- Ga2NiRh3 (space group No. 164), uniaxially strained by -1% along [1-100]: PBEsol total magnetic moment per atom 0.15 μB per atom
- CdCu2SiSe2Te2 (space group No. 42), (100)-plane biaxial strain: -1.5%: PET-OMAD-S (machine-learned potential) cell volume per atom 24.2 A^3/atom
- CuKCs4O2Se (space group No. 123): r²SCAN formation energy per atom -1.20 eV atom⁻¹
- lithium aluminium oxide (space group No. 194), 12 GPa: r²SCAN cell volume per atom 9.1 A^3/atom [experiment: LiAlO2 (P41212) at ambient pressure: volume = 10.43 Å³/atom (345 K, diffraction)]